Computed values

Compound & Symmetry & System & Method & Remark & Result & experiment \\
\hline
monoclinic Al$_2$S$_3$ (aluminium sulphide) & Cc, monoclinic & -4.5% biaxial strain in the (001) plane & DFT-PBEsol & doubtful & hole conductivity effective mass (directional harmonic mean) 0.942 m_e & - \\
tetragonal Ru$_2$IrNi$_2$Al$_5$ & P4mm, tetragonal & +1.5% biaxial strain in the (001) plane & DFT-PBE & - & electronic density of states near the Fermi level (within about 0.2 eV) 0.450 states/eV per atom & - \\
tetragonal GaBP$_2$ & P-4m2, tetragonal & - & DFT (r2SCAN) & - & density 3.781 g/cc; mean NN distance 2.113 Å; lattice constant a 3.488 Å; cell parameter along the c axis 5.144 Å; mean bond length between the Ga site and its 4 nearest neighbours 2.292 Å & - \\
CuPt-ordered In$_{0.5}$Ga$_{0.5}$Sb & - & -1.6% biaxial strain in the (0001) plane & PBE+D3(BJ) & - & lowest optical-branch frequency at the BZ center (negative for an imaginary mode) 57.11 cm⁻¹ & - \\
hexagonal Ag$_9$InSn$_2$ & P-6m2, hexagonal & +1.2% biaxial strain in the (11-20) plane & DFT-PBE & - & average volume per atom 20 A^3/atom & - \\
trigonal ordered In$_{0.25}$Ga$_{0.75}$Se & P3m1, trigonal & +2.4% uniaxial strain along [11-20] & r2SCAN+rVV10 & - & lowest optical-branch frequency at the BZ center (negative for an imaginary mode) 18.37 cm⁻¹ & - \\
wurtzite zinc monoselenide & P6$_3$mc, hexagonal & +3% biaxial strain in the (0001) plane, other dimensions held & DFT-PBEsol & - & mean NN distance 2.477 Å; shortest center-to-vertex distance in the Zn coordination polyhedron 2.477 Å; maximum distance from Zn to its first-shell neighbors 2.496 Å & - \\
Hg2AsCl & P3m1 & on the lattice of Cd2AsCl & DFT-PBEsol & - & electronic density of states near the Fermi level (within about 0.2 eV) 0.168 states/eV per atom & - \\
trigonal InB$_2$PAs$_2$ & P3m1, trigonal & - & r2SCAN+D3(BJ) & doubtful: the gap is so narrow that the bands may be crossed or inverted & calculated direct band gap 0.527 eV & - \\
α-cristobalite silicon(IV) oxide & - & - & DFT-PBEsol & - & calculated direct band gap 5.551 eV & SiO2 (P42/mnm): optical gap 8.75 eV (single crystal, 290 K, optical absorption threshold) \\
cubic Sn (elemental tin) & Pm-3m, cubic & - & DFT (LDA) & doubtful & electronic density of states near the Fermi level (within about 0.2 eV) 0.541 states/eV per atom & - \\
Ni3Sn & P63/mmc & - & DFT (r2SCAN) & - & calculated bandgap energy 0.0 eV & band gap 0 eV (metallic, no gap) \\
CuScO2 & P4/mmm & - & DFT-PBE & - & average volume per atom 11 A^3/atom & CuScO2 (P63/mmc): volume 12.74 Å³/atom (290 K, diffraction) \\
tetragonal Rb$_2$ScAgBr$_6$ & P4/mmm, tetragonal & P4/mmm order with 33% unlike pairs & DFT-PBE & - & relative energy E$_{rel}$ (reference: Fm-3m ordering) 41.81 meV per atom & - \\
theta-CuGa$_2$ & - & -0.75% biaxial strain in the (001) plane & vdW-DF-cx & - & average volume per atom 15 A^3/atom & unstrained CuGa2 (P4/mmm): volume 15.59 Å³/atom (diffraction) \\
A15 vanadium-gallium & - & - & DFT-PBE & - & average volume per atom 14 A^3/atom & - \\
Ti5C2N3 & R-3m & - & PET-MAD-S 1.6 (machine-learned potential) & - & G$_{VRH}$ 171.1 GPa; Young's modulus (Voigt–Reuss–Hill average) 420.7 GPa; elastic stiffness coefficient c$_{11}$ 480.6 GPa; elastic stiffness coefficient c$_{12}$ 144.6 GPa; elastic stiffness coefficient c$_{13}$ 157.8 GPa; elastic stiffness coefficient c$_{33}$ 451.9 GPa & Ti5C2N3 (alloy, Fm-3m): Young's modulus 459 GPa (298 K, sound velocity); TiC0.40N0.60 (rocksalt (B1), Fm-3m): shear modulus 200 GPa (ceramic, 300 K, surface Brillouin scattering) \\
orthorhombic ZrMo$_3$Fe$_3$Sn$_6$ & Cmm2, orthorhombic & on the lattice of ZrMo3Fe3Ge6 & DFT-PBE & - & calculated bandgap energy 0.0 eV & - \\
2H-carborundum & - & -3% uniaxial strain along [1-100] & GFN1-xTB (tight binding) & - & strain energy 11.49 meV per atom; stress along the uniaxial loading direction (positive for tension) -10.84 GPa & - \\
monoclinic ordered Nb$_{0.5}$Ta$_{0.5}$Ga$_3$ & C2/m, monoclinic & - & DFT-PBEsol & - & average volume per atom 16 A^3/atom & - \\
tetragonal Sb$_2$IrCoO$_6$ & P4mm, tetragonal & - & rev-vdW-DF2 & - & ΔE$_f$ -0.9 eV atom⁻¹ & - \\
GaAlN2 & P3m1 & - & DFT-PBE & - & average electron effective mass 0.26 m_e & - \\
rhombohedral ordered CdSe$_{0.5}$Te$_{0.5}$ & R-3m, rhombohedral & +1.5% shear strain between [1-100] and [0001] & DFT-PBEsol & - & electronic density of states near the Fermi level (within about 0.2 eV) 0.324 states/eV per atom; average v$_F$ 4.689 10⁵ m/s; strain energy 0.586 meV per atom; shear stress 0.501 GPa & - \\
tetragonal Fe$_2$PtCo & I4/mmm, tetragonal & - & DFT-PBE & - & electronic density of states near the Fermi level (within about 0.2 eV) 1.011 states/eV per atom; average v$_F$ 3.246 10⁵ m/s; spin polarization ratio near the Fermi energy -40.24 %; largest atomic spin magnetic moment 2.682 μ_B & - \\
rhombohedral ordered CdS$_{0.5}$Se$_{0.5}$ & R3m, rhombohedral & +1% biaxial strain in the (0001) plane & DFT-PBE & - & lattice constant a 4.331 Å; cell parameter along the c axis 83.44 Å; density 4.938 g/cc; mean NN distance 2.614 Å; shortest center-to-vertex distance in the Cd coordination polyhedron 2.571 Å; maximum distance from Cd to its first-shell neighbors 2.687 Å & - \\
trigonal ordered MoSSe$_{0.25}$Te$_{0.75}$ & P3m1, trigonal & +1% biaxial strain in the (0001) plane & rev-vdW-DF2 & - & strain energy 2.592 meV per atom; mean in-plane stress (negative in compression) 2.077 GPa & - \\
cubic ordered CuBr$_{0.75}$Cl$_{0.25}$ & Pm-3m, cubic & - & DFT (r2SCAN) & without LO-TO splitting & highest-frequency Γ mode without LO–TO splitting 155 cm⁻¹ & - \\
trigonal ScGe$_2$SbTe$_5$ & P3m1, trigonal & +0.75% biaxial strain in the (0001) plane & DFT (r2SCAN) & - & average electron effective mass 0.23 m_e & - \\
In2B2N3As & Cm & at 10 GPa & mBJ & - & calculated bandgap energy 0.2 eV & - \\
orthorhombic ordered MgZr$_{0.5}$Ti$_{0.5}$O$_3$ & Pmm2, orthorhombic & - & TPSS & doubtful: it includes the strain energy of another functional's geometry & ΔE$_f$ -2.8 eV atom⁻¹ & - \\
trigonal ordered Mg$_{0.5}$Zn$_{0.5}$O & P3m1, trigonal & - & DFT-PBE & - & calculated bandgap energy 1.8 eV & Mg0.5Zn0.5O (alloy): band gap 4.5 eV (film, metastable solid solution) \\
tetragonal lead titanium oxide & P4mm, tetragonal & +1.6% uniaxial strain along [110] & DFT-PBEsol & - & average volume per atom 13 A^3/atom & unstrained PbTiO3 (P4mm): volume 12.66 Å³/atom (90 K, diffraction) \\